Crystal; Symmetry; System; Theory; Remark; Result; measured
YMoN3; Ama2, orthorhombic; neutral Y self-interstitial, cell size N_atoms = 30; r2SCAN; -; largest displacement of a host atom 0.812 Å; -
L10 CoPt; P4/mmm; -; HSE06; doubtful: it relaxed to a cell whose proportions differ from the given one's by over 8%; "DOS near EF (about ±0.4 eV) 0.305 states/eV per atom; spin polarisation in the vicinity of the Fermi level -34.22 %; maximum atom-resolved spin moment 2.472 μ_B"; ordered moment = 1.7 μB (for Co, on a powder)
Ga7P3As4; R3, rhombohedral; Cd substitutional on Ga (site 3 of 3), 1 out of 14; r2SCAN; -; substitution energy E_sub 1.55 eV; -
FePd2Ni5; I4/mmm, tetragonal; neutral Fe vacancy defect, 32-atom cell, chemical potentials of the pure elements; optPBE-vdW; doubtful: it includes the strain energy of another functional's geometry; formation energy E_f 1.80 eV; -
In5AlAs4Sb2; P3m1, trigonal; neutral antisite In on the As sublattice (site 2 of 4), cell size N_atoms = 36; HSE06; doubtful: a hybrid seldom loses a moment, so this one has probably kept a false state from its start; "calculated gap between the highest occupied and lowest unoccupied levels 0.000 eV; total magnetic moment per cell 0.000 μ_B; maximum atom-resolved spin moment 0.000 μ_B"; -
RbKMgH4; I4mm; (100) surface, 4.1 Å film; HSE06; -; valence band maximum below the vacuum level 4.17 eV; -
ZrTi2V2N5; I4/mmm, tetragonal; (110) slab, 4.2 Å thin film; vdW-DF-cx; doubtful: it includes the strain energy of another functional's geometry; γ_surf 1.66 J/m²; -
Mg2BN2Br; C2/c, monoclinic; (001) slab, 12.2 Å thin film; PBEsol; -; γ_surf 0.55 J/m²; -
Nb5Sn; Cmmm; (100) surface, 4.6 Å film; r²SCAN+SOC; -; vacuum work function 4.46 eV; -
MgCd4Se2Te3; R3m, rhombohedral; -; SCAN; -; me* 0.10 m_0; -
Ca2GaAl2; C2/m, monoclinic; (010) slab, 4.5 Å thin film; HSE03; doubtful: it includes the strain energy of another functional's geometry; γ_surf 0.86 J/m²; -
Fe3Pt4PdNi4; Pm; neutral Ni vacancy (next to 4 Fe, 2 Ni, 2 Pd and 4 Pt), 24-atom cell, from the pure elements; HSE06; doubtful: it includes the strain energy of another functional's geometry; formation energy E_f 1.61 eV; -